Simulation summary

CaNb$_{2}$O$_{4}$ (space group Pbcm)
functional: r2SCANh
remark: without LO-TO splitting
highest Γ-point phonon frequency: 724 cm^-1

V5C2 (space group C2/c), (20-1) surface
functional: r²SCAN
workfunction: 4.3 eV

Sc$_{4}$Pd$_{2}$In$_{5}$(10-2) (space group P2/m)
functional: r²SCAN
specific surface energy: 1.1 J m⁻²

RbPO2F2 (space group Pnma)
functional: GGA-PBEsol
G-modulus: 6 GPa
Young's modulus: 16 GPa

Ta$_{4}$CoAs (space group I422)
functional: r2SCAN+rVV10
magnetization M: 0.0 μ_B/atom

ordered Hg$_{0.75}$Zn$_{0.25}$S (space group I-42m)
functional: r2SCAN+rVV10
D$_{calc}$: 6.93 g/cc
energy relative to competing phases: 37 meV atom⁻¹
crystal binding energy relative to isolated atoms: 2.41 eV per atom

SrPt$_{2}$As$_{2}$ (space group P2$_{1}$/c)
functional: r2SCAN+rVV10
spin polarization P of the electric current (P < 0 for minority spin): 0.00 %
rms Fermi velocity: 3.47 10⁵ m/s
minimum plasma frequency over all directions: 2.10 eV
product of bulk resistivity and electron mean free path: 21.6 10⁻¹⁶ Ω m²
(ρλ)_min (best transport axis): 13.7 10⁻¹⁶ Ω m²
resistivity scaling figure of merit ρ$_{0}$ × λ (worst axis): 39.1 10⁻¹⁶ Ω m²

Na3CoO3 (space group P-1)
functional: r²SCAN
ΔH$_{f}$: -1.5 eV per atom

AgGaGeSe4 (space group I-4), carriers: holes
functional: HSE06
smallest eigenvalue of the HSE06 hole effective mass tensor: 0.97 m0
maximum effective mass of holes over all directions with the HSE06 hybrid functional: 1.13 m0
assured hole DOS mass m$_{dh}$ calculated with the HSE06 hybrid functional: 1.02 m0
p-type Fermi surface complexity factor calculated with the HSE06 hybrid functional: 1.4
assured hole complexity factor calculated with the HSE06 hybrid functional: 1.1
minimum vertical separation between the two highest valence bands near the VBM (HSE06): 0.04 eV

SmCuIn$_{2}$ (space group I4/mmm)
functional: r²SCAN
remark: 4f moments left out
magnetization M: 0.0 μ_B/atom

ordered Hg$_{0.5}$Cd$_{0.5}$BeS$_{2}$ (space group I-42m)
functional: r2SCAN+rVV10
calculated E$_{P}$ at the smallest direct gap: 5.20 eV

CsCl-type AgF
functional: PBE0
ΔH$_{f}$: -1.0 eV per atom
observed: AgF (NaCl type, Fm-3m): formation enthalpy = -48.5 kcal/mol (298 K)

MgMnSiO$_{4}$ (space group Imma)
functional: time-dependent r2SCAN
position of the main maximum of −Im(1/ε) in TD-DFT: 24.0 eV

CsHg$_{2}$Cl$_{5}$ (space group P2$_{1}$/m)
functional: r2SCAN+rVV10
ΔH$_{f}$: -1.3 eV per atom

NaLiZnSe2 (space group P3m1, #156)
functional: r²SCAN
volume: 21 Å³/atom

Tl$_{3}$PO$_{4}$ (space group P6$_{3}$)
functional: BSE on r2SCAN
O K-edge XLD: 0.55 Mb
Bethe-Salpeter exciton binding energy E$_{b}$ of the first O 1s absorption peak: 0.0 eV

La$_{3}$Ta$_{2}$N$_{6}$ (space group I4/mmm)
functional: r²SCAN
calculated bandgap energy: 0.0 eV

Ti$_{5}$Sn$_{3}$ (space group P6$_{3}$/mcm)
functional: r2SCAN+rVV10, from the optical spectrum
Drude plasma frequency: 2.11 eV

rock-salt BaTe (space group Fm-3m)
functional: r²SCAN
volume: 44 Å³/atom
observed: volume = 42.62 Å³/atom (diffraction)

KAuO$_{2}$ (space group Pmmm)
functional: the Bethe-Salpeter equation for an X-ray absorption spectrum (on r2SCAN's bands)
BSE-calculated cross-section σ at the first peak of the oxygen K-edge NEXAFS spectrum: 3.32 Mb

Y$_{3}$RhSi$_{3}$ (space group C2/m)
functional: r²SCAN
volume: 20 Å³/atom

Sc$_{3}$Se$_{4}$ (space group Cmmm)
functional: phonons alone in r2SCAN, at 300 K
electron mean free path λ at 300 K (r2SCAN): 9.5 nm

Nb$_{3}$SiN (space group Cmcm)
functional: HSE06
calculated bandgap energy: 0.0 eV

Ag$_{2}$CdGeSe$_{4}$ (space group Pc), carriers: electrons
functional: HSE06
HSE06 electron effective mass along the lightest direction: 0.12 m0
HSE06 electron effective mass along the heaviest direction: 0.13 m0
assured electron density-of-states effective mass (HSE06): 0.12 m0
n-type Fermi surface complexity factor N$_{v}$*K* from HSE06: 0.9
assured N$_{v}$*K* for electrons (HSE06): 0.9
minimum vertical separation between the two lowest conduction bands near the CBM (HSE06): 1.09 eV

NaNbO$_{3}$ (space group Pnma)
functional: r²SCAN
calculated bandgap energy: 2.5 eV
observed: NaNbO3 (Pbcm): band gap = 3.4 eV (approximate typical value)

ordered Ga$_{0.25}$Al$_{0.75}$N (space group Pm)
functional: r²SCAN
volume: 11 Å³/atom

MnFeGa (space group Pnma)
functional: r²SCAN
highest magnetic moment on any atom: 3.38 μ_B
magnetic polarization J: 1.69 T
magnitude of the spin polarization at the Fermi level: 27 %
E(lowest non-FM order) − E(FM): 96 meV per magnetic atom

Mn$_{3}$WO$_{6}$ (space group R-3)
functional: r2SCAN+U with independent particles and r2SCAN+U's gap
electronic contribution to the relative permittivity at the independent-particle level: 5.45
linear absorption coefficient at a wavelength of 589 nm: 1.30 per μm
photovoltaic efficiency limit for an absorber thickness of 30 nm: 9.6 %

Cs$_{2}$SmF$_{5}$ (space group Pnma)
functional: r2SCAN+rVV10
volume: 20 Å³/atom

GaTiTaO6 (space group P42nm), gap: G0W0, wavelength: 193, period: 100, width: 30, height: 150
functional: Meep, on r2SCAN with the gap of G0W0@r2SCAN
WGP ER (λ = 193 nm): 34.3 dB
wire-grid polarizer transmittance at 193 nm: 29 %

Tl3TaS4 (space group I-43m)
functional: r²SCAN
D$_{calc}$: 6.59 g/cc
energy relative to competing phases: -53 meV atom⁻¹
crystal binding energy relative to isolated atoms: 4.07 eV per atom

Bi$_{2}$Ge$_{2}$S$_{5}$ (space group P-3m1)
functional: r2SCAN+D4
volume: 24 Å³/atom